Computed values

We ran DFT (PBEsol) on SmIrPt [Imma] (on the lattice of LaIrPt) and found that its net moment is 1.86 μB/atom.
When Ni6CoSb [P-6m2] is calculated with hybrid DFT (HSE06), the net moment is 0.69 μB/atom.
When TiBiS2 [P-6m2] ([11-20], [0001] shear strain component = +5.4%) is calculated with SCAN, the net moment is 0.23 μB/atom.
When ordered Fe2Ga2Si0.5Ge0.5 [C2/m] is calculated with hybrid DFT (HSE06) (remark: not the ground state), the net moment is 0.98 μB/atom.
We ran HSE12s on MoPt2Ni [P4/mmm] and found that its net moment is 1.03 μB/atom.
We ran DFT (PBEsol) on CsAg2CeCl6 [R3] (on the lattice of CsNa2CeCl6) and found that its net moment is 0.10 μB/atom.
When ilmenite NiTiO3 [R-3] (+3% uniaxial strain along [1-100]) is calculated with r2SCAN0 (remark: not the ground state), the net moment is 0.40 μB/atom. As measured, unstrained NiTiO3 (R-3) has a saturation moment per atom of 0.446 μB (in a saturating field, 1.5 K, pulsed-field magnetisation).
When Gd3AlC [Pm-3m] (-3.6% biaxial strain in the (001) plane, other dimensions held) is calculated with DFT (LDA), the net moment is 4.23 μB/atom.
When Mn2FePb [F-43m] is calculated with DFT (PBEsol) (remark: not the ground state), the net moment is 1.91 μB/atom.
We ran hybrid DFT (HSE06) on CsNdO2 [R-3m] (at 4 GPa) and found that its net moment is 0.75 μB/atom.
We ran rev-vdW-DF2 on FeTaTeSe2 [Pm] (remark: not the ground state) and found that its net moment is 0.46 μB/atom.
We ran AM05 on Fe6PbSi [P4/mmm] and found that its net moment is 1.45 μB/atom.
When VNbO4 [Cmm2] is calculated with DFT (r2SCAN), the net moment is 0.33 μB/atom.
We ran vdW-DF-C09 on TiVMo2O6 [R3] (+3.6% biaxial strain in the (0001) plane) (remark: doubtful: the cells may be in different spin or electronic states, so their differences needn't come from the stated change) and found that its net moment is 0.41 μB/atom.
We ran hybrid DFT (HSE06) on Fe3Pb [P63/mmc] and found that its net moment is 2.21 μB/atom.
We ran HSE12s on L12 MnNi3 [Pm-3m] (+1.6% biaxial strain in the (001) plane, other dimensions held) and found that its net moment is 1.77 μB/atom. When unstrained MnNi3 (Cu3Au type, Pm-3m) is measured, the saturation moment per atom is 1.1 μB (0 K, ordered).